DFT results

## GaIn₄Sb₅ (R3̄m), at 1 gigapascals
EV93 results
calculated band gap: 0.0 eV
experimental value: Ga0.2In0.8Sb (alloy, F-43m) at ambient pressure: band gap 0.23 eV (polycrystal, 300 K, electrical and optical)

## PdO₂F₂ (P1̄), at 1 gigapascals
evGW0@PBEsol results
calculated band gap: 2.8 eV

## InGaAlTe4 (P-4), P-4 order with 67% unlike pairs
vdW-DF2 results
calculated band gap: 0.0 eV

## CH7Ga3O (P-1), -3.6% biaxial strain in the (010) plane, other dimensions held
HSE06+D3(BJ) results
calculated band gap: 3.5 eV

## NiBaCl₆ (R3̄m)
SCAN0 results
calculated band gap: 2.0 eV

## TaMo3Ni2Co2 (Fmm2), on the lattice of TaMo3Rh2Co2
r²SCAN+rVV10 results
calculated band gap: 0.0 eV

## Ag₂B₂S₃Se (P1), P1-type order, 42% pairs of dissimilar atoms
HSE06 hybrid DFT results
calculated band gap: 2.8 eV

## C₆H₈Al₂O₄ (P1̄), at 3 gigapascals
LC-ωPBE results
calculated band gap: 8.9 eV

## ZnLiNaS₂ (P3m1), (0001)-plane biaxial strain: +1.5%
AM05 results
calculated band gap: 1.7 eV
experimental value: unstrained ZnLiNaS2 (alloy, P-3m1): band gap 3.41 eV (UV-Vis transmission)

## Ga4GeSb2Te (Fmm2), I-42m order
HSE06 hybrid DFT results
calculated band gap: 0.8 eV

## Fr₂AsOF₅ (I4mm), at 4.5 gigapascals
HSE06 hybrid DFT results
calculated band gap: 5.2 eV

## antiperovskite SnCa₃O
HSE06 hybrid DFT results
calculated band gap: 0.5 eV